crystal; space group; case; functional; remark; result; experimental value
BAlP2; P-4m2; -; r2SCAN; -; volume 15.9 Å³/atom; -
CsCl-type CoFe; -; -; PBEsol; -; "largest spin moment on one atom 2.755 μB; Poisson's ratio (Hill average) 0.295; longitudinal speed of sound in a polycrystal 6.446 km/s; transverse speed of sound in a polycrystal 3.474 km/s; elastic Debye temperature 519.5 K"; ordered moment = 2.9 μB (for Fe, ordered alloy, neutron diffraction and magnetometer)
LaTaO4; P-4m2; -; PBEsol; -; formation energy -3.02 eV/atom; -
Rb2ZnSeSO6; R-3m; -; SevenNet-0 (machine-learned potential); -; bulk modulus 44 GPa; -
LuPb2SbO6; P4/mmm; -; CHGNet 0.3.0 (machine-learned potential); -; lowest optical phonon at the zone centre (negative if imaginary) -65.75 cm⁻¹; -
LiBiSe2; R-3m; -; vdW-DF-cx; -; volume 24.1 Å³/atom; -
In2Ga2Se3Te; P3m1; -1.5% equibiaxial strain in (0001); PBE+D3(BJ); -; "lattice constant a 3.908 Å; lattice constant c 16.63 Å; density 5.538 g/cm³; mean distance to the nearest neighbour 2.590 Å; shortest distance from Ga to its first shell of neighbours 2.521 Å; longest distance from Ga to its first shell of neighbours 2.617 Å"; -
β-Fe2PO5; -; +0.5% axial strain in the [110] direction; PET-OMat-S (machine-learned potential); -; "energy relative to the unstrained cell 0.165 meV/atom; uniaxial stress, positive in tension 0.892 GPa"; -
Ga5P2As3; Imm2; -; r2SCAN; -; volume 21.7 Å³/atom; -
Cs2Au2Br5Cl; Fmm2; -3% biaxial strain in the (001) plane; PET-OMat-S (machine-learned potential); -; volume 35.1 Å³/atom; -
ZrSiO4; F-43m; -; PBE; -; formation energy -3.04 eV/atom; ZrSiO4 (I41/amd): formation enthalpy = -2034 kJ/mol
SnCdO2; P4mm; in the unit cell of SnZnO2; HSE06@PBE; -; calculated band gap 1.00 eV; -
TiSnTe4; P3m1; -; LDA; -; density of states within about 0.2 eV of the Fermi level 0.604 states/eV per atom; -
WReS2Te2; P-6m2; in the unit cell of TiReS2Te2; PBE+D3(BJ); -; density of states within about 0.2 eV of the Fermi level 0.588 states/eV per atom; -
YScGa4N6; Cm; -; SevenNet-l3i5 (machine-learned potential); -; volume 13.1 Å³/atom; -
K6RhCrF12; R-3m; -; rSCAN; -; largest spin moment on one atom 2.746 μB; -
HfTiN2; P-6m2; -; PBEsol; without LO-TO splitting; highest zone-center phonon frequency 692 cm-1; -
BaPI; Cc; +2.4% equibiaxial strain in (010); PBE; -; volume 37.6 Å³/atom; -
ZrAsBr; -; sheet, under an in-plane biaxial strain of +2%; PBE; -; "mean distance to the nearest neighbour 2.723 Å; height between the outermost atoms 3.187 Å; shortest distance from Zr to its first shell of neighbours 2.624 Å; longest distance from Zr to its first shell of neighbours 2.920 Å"; -
WTaSe3Te; P3m1; -0.8% axial strain in the [11-20] direction; optB86b-vdW; -; volume 22.4 Å³/atom; -
CuCl2; -; sheet, uniaxial ΔL/L0 = +1.5% along the in-plane direction orthogonal to a shortest lattice vector; SevenNet-0 (machine-learned potential); -; "energy relative to the unstrained cell 0.175 meV/atom; uniaxial stress, positive in tension 0.095 N/m"; -
ZrTi3Si4; Pm; -; PBEsol; -; density of states within about 0.2 eV of the Fermi level 0.303 states/eV per atom; -
Ru2IrAg; Pmm2; under biaxial strain of +1% in the (001) plane, other dimensions fixed; LDA; -; density of states within about 0.4 eV of the Fermi level 1.147 states/eV per atom; -
YNbO4; Cmmm; -; vdW-DF-C09; -; mean electron effective mass 0.83 m_e; -